Computed values

* Zr3Rh2CuSn3 in Imm2: r²SCAN bulk modulus 129 GPa
* ZrO2 in Pnma: r²SCAN bulk modulus 83 GPa; vs lab value: ZrO2 (phase not stated): bulk modulus 212 GPa
* CuMoO4-III in P-1: r2SCAN+U+rVV10 bulk modulus 124 GPa; vs lab value: bulk modulus 62 GPa (α, powder, third-order Birch-Murnaghan fit, B0' = 5.1, high-pressure XRD)
* Ni3Pd in P4/nmm: r²SCAN bulk modulus 205 GPa
* Ti3NbC2N2 in R-3m: GGA-PBEsol bulk modulus 295 GPa
* Nb5Ge3C in P6_3/mcm: r2SCAN+rVV10 bulk modulus 200 GPa
* SnB3O6 in Pa-3: r²SCAN bulk modulus 9 GPa
* Pt3Ga2Si4 in P-3m1: r²SCAN bulk modulus 159 GPa
* Ca5Ni2O9 in P321: r2SCAN+U+rVV10 bulk modulus 119 GPa
* Nb4IrB4 in Immm: r²SCAN bulk modulus 279 GPa
* FeGa(AsO4)2 in C2/m: r2SCAN+U bulk modulus 101 GPa
* NaBaZrSbO6 in R3: r²SCAN bulk modulus 150 GPa
* KCuS in Pnma: r2SCAN+rVV10 bulk modulus 20 GPa
* LaCu2Al10 in Fmmm: r²SCAN bulk modulus 89 GPa
* PbZn11Te8Se4 in P1: r2SCAN+rVV10 bulk modulus 49 GPa
* Ni4Cu2Be3Si3 in P6_3/mmc: r²SCAN bulk modulus 182 GPa
* Nb3Ru in P4/mmm: r²SCAN bulk modulus 211 GPa
* Th5N6H2 in R-3m: r²SCAN bulk modulus 137 GPa
* Cs2RbAl2AsSe3 in Pnma: r2SCAN+rVV10 bulk modulus 22 GPa
* RbNa3Lu4Hf2O12 in C2/m: r²SCAN bulk modulus 63 GPa
* Rb3IrO5 in Cmcm: r²SCAN bulk modulus 36 GPa
* B3AsO6 in P2_12_12_1: GGA-PBEsol bulk modulus 4 GPa
* La3Co4Si2B2Br in I-4m2: r²SCAN bulk modulus 94 GPa
* Hg8AlSbSi2Te16 in P-4: r2SCAN+rVV10 bulk modulus 32 GPa
* Sc12Hf11WN24 in P-3m1: r²SCAN bulk modulus 246 GPa
* CsCa2Nb3O10 in P2_1/c: r²SCAN bulk modulus 90 GPa
* Sn3SiS8 in C2/m: r2SCAN+rVV10 bulk modulus 32 GPa
* Heusler Ru2MnGe: r²SCAN bulk modulus 237 GPa
* YCoGa in Pnma: GGA-PBEsol bulk modulus 107 GPa
* Y4ZrNi25 in Cmmm: r²SCAN bulk modulus 170 GPa
* NbSi2 in C222: r²SCAN bulk modulus 182 GPa; vs lab value: NbSi2 (P6222): bulk modulus 191.5 GPa (single crystal, resonant ultrasound spectroscopy)
* Mg3HgTe4 in I-42m: r2SCAN+rVV10 bulk modulus 40 GPa